Computed values

We ran r2SCAN on a (110) film of ErPd2Sn (about 9 Å thick, with Y for the outermost Er) and found that its max. atomic spin moment m_s is 2.840 Bohr magnetons.
When a neutral In antisite on the As site (In_As) (site 2 of 2) in tetragonal As3In6P2Sb [P-4m2] (periodic cell with 24 atoms) is calculated with LDA, the max. atomic spin moment m_s is 0.000 Bohr magnetons.
When a neutral N vacancy defect (Vac_N) in tetragonal Al3BN2P2 [P-4m2] (periodic cell with 64 atoms) is calculated with TM (remark: doubtful: the result may have an error that comes from the set-up or the analysis), the max. atomic spin moment m_s is 0.079 Bohr magnetons.
When the orthorhombic ClO4PU (001) surface [Cmcm] (t_film = 7.0 Å) is calculated with HSE06, the max. atomic spin moment m_s is 1.606 Bohr magnetons.
We ran HSE06 on a film with its surfaces parallel to the (010) planes of Ca2MnO4 (dicalcium manganate) (thickness: approx. 14 Å, indexing: ordered cell) and found that its max. atomic spin moment m_s is 3.060 Bohr magnetons.
When the tetragonal FeIrPt6 (100) surface [I4/mmm] (t_film = 3.9 Å) is calculated with HISS (remark: doubtful: the result may have an error that comes from the set-up or the analysis), the max. atomic spin moment m_s is 3.686 Bohr magnetons.
When hexagonal Fe3GaSn2 [P6/mmm] is calculated with PBEsol, the max. atomic spin moment m_s is 1.933 Bohr magnetons.
When AmCl3 [P63/m] is calculated with LDA+U, the max. atomic spin moment m_s is 5.766 Bohr magnetons.
We ran BEEF-vdW on a neutral H interstitial in Cd2Zn3Te5 [Cm] (30-atom cell) (remark: doubtful: differences from other cells or methods may come from unequal k-meshes, smearings or other settings) and found that its max. atomic spin moment m_s is 0.203 Bohr magnetons.
We ran LDA on kagome-staircase nickel orthovanadate and found that its max. atomic spin moment m_s is 1.451 Bohr magnetons. Measurements on Ni3V2O8 (Cmce) find an ordered moment of 2.28 μB (single crystal, for Ni, 0.1 K, single-crystal neutron diffraction).
We ran r2SCAN on monoclinic LiO6RuSc2 [P21/c] (remark: not the ground state) and found that its max. atomic spin moment m_s is 1.754 Bohr magnetons.
When a film with its surfaces parallel to the (001) planes of Ba2CuO8P2 (around 13 angstroms thick, outermost oxygen swapped out for selenium) is calculated with EV93, the max. atomic spin moment m_s is 0.460 Bohr magnetons.
We ran rVV10 on a sheet of CrSeI [Pmmn] (2 layers) and found that its max. atomic spin moment m_s is 2.948 Bohr magnetons.
We ran vdW-DF-cx on monoclinic AgCoF4 [P2/m] and found that its max. atomic spin moment m_s is 2.933 Bohr magnetons.
We ran PBEsol+U on the (100) surface plane of tetragonal AmOCl (americium(III) oxychloride) [P4/nmm] (t_film = 5.9 Å) and found that its max. atomic spin moment m_s is 5.371 Bohr magnetons.
We ran HSE03 on tetragonal CuFeO3SSr2 [P4/nmm] and found that its max. atomic spin moment m_s is 4.020 Bohr magnetons. In experiments on CuFeO3SSr2 (P4/nmm), the ordered moment is 3.42 μB (for Fe, 1.5 K, neutron powder diffraction).
When rhombohedral Bi2FeInO6 [R3] is calculated with r2SCAN, the max. atomic spin moment m_s is 4.087 Bohr magnetons.
We ran HSE06 on Zr incorporated on the Y sublattice (Zr_Y) in cubic Ba2O6OsY [Fm-3m] (on 1 of 4 sublattice sites) (remark: not the ground state; doubtful: differences from other cells or methods may come from unequal k-meshes, smearings or other settings) and found that its max. atomic spin moment m_s is 1.892 Bohr magnetons.
When rhombohedral Ba6Ni5O15 [R32] is calculated with optB88-vdW, the max. atomic spin moment m_s is 1.480 Bohr magnetons.
When the tetragonal Fe4NiPd4 (001) surface [I4/mmm] (t_film = 7.2 Å) is calculated with HSE06, the max. atomic spin moment m_s is 3.417 Bohr magnetons.
When a (11-20) film of FrCrSe2 (about 8 Å thick (on the ordered crystal's own axes), with Cs for the outermost Fr) is calculated with HSE06, the max. atomic spin moment m_s is 3.248 Bohr magnetons.
When Re incorporated on the Ge sublattice (Re_Ge) in thortveitite-type scandium digermanate [C2/m] (on 1 of 6 sublattice sites) is calculated with r2SCAN (remark: doubtful: two programs disagree under PBEsol), the max. atomic spin moment m_s is 0.520 Bohr magnetons.
When a two-dimensional crystal of CrInS3 is calculated with MS0, the max. atomic spin moment m_s is 2.953 Bohr magnetons.
We ran r2SCAN on the (110) surface of CrCoB [Fmmm] (7.1 Å film) (remark: doubtful: differences from other cells or methods may come from unequal k-meshes, smearings or other settings) and found that its max. atomic spin moment m_s is 3.012 Bohr magnetons.